{"compound": "TiMo", "space_group": "Cmmm, orthorhombic", "system": "under +2.4% shear between [100] and [010]", "method": "AM05", "calculated bandgap [eV]": 0.0}
{"compound": "ordered W0.5Mo0.5Se1.5Te0.5", "space_group": "P3m1, trigonal", "system": "-1.2% equibiaxial strain in (0001)", "method": "HSE06@PBE", "calculated bandgap [eV]": 1.0}
{"compound": "ordered Sn0.25Ge0.75O2", "space_group": "C2/m, monoclinic", "method": "HSEsol", "calculated bandgap [eV]": 2.6}
{"compound": "wurtzite gallium phosphide", "experiment": "GaP (P63mc): band gap = 2.19 eV (nanostructure, film, 10 K, photoluminescence excitation)", "method": "WC", "calculated bandgap [eV]": 1.2}